| Crystal | Space group | System | Theory | Remark | Result | lab value |
|---|---|---|---|---|---|---|
| Zn5MgS3Se3 | P3m1 | - | PET-MAD-S 1.6 (machine-learned potential) | - | C44 24.01 GPa; Poisson's ratio (Voigt–Reuss–Hill average) 0.307; vL (polycrystal) 4.850 km/s; transverse acoustic velocity vT in polycrystalline form 2.561 km/s; Debye temperature derived from elastic moduli 305.7 K | - |
| PtSn4 | Ccce | - | PBEsol | - | electronic density of states near the Fermi level (within about 0.2 eV) 0.343 states/eV per atom | - |
| orthorhombic PdSe2 | - | - | rVV10 | - | volumetric mass density 6.904 g/cm^3; mean distance to the closest neighbouring atom 2.525 angstrom; cell parameter a 6.304 angstrom; b-axis lattice constant 6.326 angstrom; c-axis length 6.378 angstrom; mean bond length between the Se site and its 3 nearest neighbours 2.586 angstrom | density 6.77 g/cm³ (distorted pyrite-type orthorhombic), a = 5.741, b = 5.866, c = 7.691 Å (powder, on the paper's own axes) |
| thortveitite-type In2Si2O7 | - | (001) in-plane biaxial strain of +2% | PBEsol | - | computed band-gap energy 2.65 eV | - |
| V3NbSi3Ge | Pm | constrained to the NbTi3Si3Ge lattice | PBE | - | electronic density of states near the Fermi level (within about 0.2 eV) 0.782 states/eV per atom | - |
| Fe2Co | Fmmm | -3% equibiaxial strain in (001), other strain components zero | MACE-MPA-0 (machine-learned potential) | - | E(ε) − E(0) 35.07 meV/atom; average in-plane normal stress (+ tensile, − compressive) -16.82 GPa | - |
| CaK2C2O6 | R-3m | +4.5% uniaxial deformation along [1-100], cell otherwise fixed | PBEsol | doubtful | harmonic average of the effective mass of holes over crystal directions 2.416 m₀ | - |
| GaSbCl3I3 | P3 | - | PBE+D3(BJ) | - | volumetric mass density 4.270 g/cm^3; mean distance to the closest neighbouring atom 2.599 angstrom; cell parameter a 6.962 angstrom; c-axis length 6.286 angstrom; mean bond length between the Ga site and its 6 nearest neighbours 2.611 angstrom | - |